First-principles data

weissbergite (thallium antimony disulfide) [P-1]
functional: PBE0
high-frequency dielectric constant ε∞: 7.30
experiment: electronic permittivity 10.732 (300 K, refractive index dispersion)

monoclinic KCu₃S₂ [C2/m], r2SCAN-optimized structure
functional: CAM-B3LYP
theoretical Eg: 4.3 eV
experiment: band gap 1.46 eV (powder, UV-vis absorption)

alpha-InCl [P213]
functional: r²SCAN+D3
theoretical direct gap Eg^dir: 2.32 eV

cubic lanthanum sesquioxide [Ia-3]
functional: r²SCAN+D3
theoretical Eg: 3.9 eV
experiment: La2O3 (C-form, Ia-3): optical gap 5.6 eV (film, onset of strong absorption, UV absorption edge)